Simulation summary

MgZnO2 in P4/mmm, no. 123, -3% uniaxial deformation along [110]
functional: PBEsol
remark: without LO-TO splitting
ω_max(Γ): 492 cm-1

ReAg2Cl6 in R-3, no. 148
functional: rVV10
remark: not the ground state
lowest Γ-point phonon frequency excluding acoustic modes (imaginary reported as negative): 17.20 cm-1

Ge6SeTe5 in Cm, no. 8, biaxially strained by +1% in the (001) plane
functional: r2SCAN
computed energy band gap: 0.51 eV

magnesium gallate in I4/mmm, no. 139
functional: r2SCAN
volume: 10.5 Å^3/atom

K2CoSe2 in Ibam, spins alternating (010) planes
functional: PBEsol
magnetic moment per atom: 0.00 Bohr magnetons per atom

Sc2YInO6 in R3
functional: HSE03
computed smallest valence-to-conduction band gap at the same k-point: 5.040 eV

Al2Cu in I4/mmm
functional: PW91
computed energy band gap: 0.00 eV
lab value: Al2Cu (Al2Cu type, I4/mcm): band gap 0 eV (a metal, no gap)

TaNb2N3 in P-6m2, no. 187, (0001) biaxial strain, ε∥ = +2.25%, ε⊥ = 0
functional: PBE
N(E) within ~0.2 eV of EF: 0.097 states/eV per atom

PtCoSi4 in R-3m, no. 166, pressure: 16 GPa
functional: PW91
N(E) within ~0.4 eV of EF: 0.196 states/eV per atom

C in Fd-3m
functional: AIREBO (force field)
remark: doubtful: it includes the strain energy of another functional's geometry
total energy with respect to the P63/mmc structure: -3.35 meV atom⁻¹

HfGeSi2O8 in P3m1, no. 156
functional: RPBE
computed smallest valence-to-conduction band gap at the same k-point: 4.149 eV

cubic LaAlO3 in Pm-3m
functional: PBE
computed smallest valence-to-conduction band gap at the same k-point: 3.647 eV
lab value: LaAlO3 (perovskite, R-3c): band gap 5.6 eV

CsGeI2Br in Pmmm, no. 47, biaxially strained by +2% in the (001) plane
functional: PBEsol
remark: without LO-TO splitting
ω_max(Γ): 140 cm-1

211 MAX phase Ta2AlC
functional: MS2
N(E) within ~0.2 eV of EF: 0.334 states/eV per atom

ZrHf2S4Se2 in P3m1, no. 156
functional: PBE0
computed energy band gap: 1.80 eV

Mg2SiGeO6 in Cm, no. 8
functional: AM05
electron effective mass m*: 0.40 mₑ

CoPtSi2 in Pmc21, no. 26
functional: PBEsol
lattice constant a: 3.374 Å
b lattice parameter: 5.906 Å
lattice parameter c: 5.275 Å
mass density: 9.803 g cm⁻³
average nearest-neighbor distance: 2.296 Å
shortest center-to-vertex distance in the Si coordination polyhedron: 2.265 Å

TiW2NbSi4 in Pmm2, no. 25
functional: PET-MAD-S 1.6 (machine-learned potential)
remark: doubtful: it relaxed to a cell whose proportions differ from the given one's by over 8%
formation enthalpy: -0.23 eV per atom

SbB3N4 in P-6m2
functional: LDA
volume: 10.7 Å^3/atom

Fe3CoPdNi in P4mm, no. 99
functional: PBE
N(E) within ~0.2 eV of EF: 0.954 states/eV per atom
near-EF spin polarization: -68.26 %
maximum local spin moment: 2.881 μB

V3B4 in Immm
functional: PBEsol
longest B–X distance (X = first-shell neighbor): 1.753 Å

Ta2O5 in Cmmm
functional: r2SCAN
volume: 13.9 Å^3/atom
lab value: Ta2O5 (Pmmm): volume 12.73 Å³/atom (diffraction)

TaW2SnSe3S5 in P3m1, no. 156, biaxially strained by +1.6% in the (0001) plane
functional: PBE+D3(BJ)
E(ε) − E(0): 5.301 meV atom⁻¹
mean biaxial stress (tension positive): 2.495 GPa

InGaPSb in P3m1, no. 156
functional: optB86b-vdW
remark: doubtful: it includes the strain energy of another functional's geometry
formation enthalpy: -0.09 eV per atom

CuHfTiP3 in Pmm2
functional: PET-OMat-S (machine-learned potential)
volume: 15.6 Å^3/atom

beta-tin selenide in Cmcm, no. 63
functional: LDA (VWN)
remark: doubtful: the k-points may have missed a band edge, or a crossing of bands
computed energy band gap: 0.29 eV
lab value: SnSe (Pnma): band gap 0.9 eV (indirect)

cubic HfO2 in Fm-3m
functional: PBEsol
electron effective mass m*: 0.81 mₑ

MoReC2Te2 in P2/m, on the lattice of MoReC2Se2
functional: LDA (VWN)
N(E) within ~0.2 eV of EF: 0.341 states/eV per atom

W2MoS5Se in Cm, no. 8
functional: MS2
harmonic average of the effective mass of holes over crystal directions: 0.680 mₑ

Ni4PtGe in P-6m2, no. 187
functional: PBEsol
N(E) within ~0.2 eV of EF: 1.322 states/eV per atom

RbZn2BO3F2 in R32, no. 155
functional: SevenNet-l3i5 (machine-learned potential)
Hill-averaged shear modulus GH: 15.43 GPa
Young's modulus (Voigt–Reuss–Hill average): 38.82 GPa
C11: 93.66 GPa
C12: 39.55 GPa
C13: 10.05 GPa
C33: 18.33 GPa

CsCl-type SiCo in Pm-3m, no. 221
functional: LDA
N(E) within ~0.2 eV of EF: 0.970 states/eV per atom
near-EF spin polarization: -37.59 %
maximum local spin moment: 0.301 μB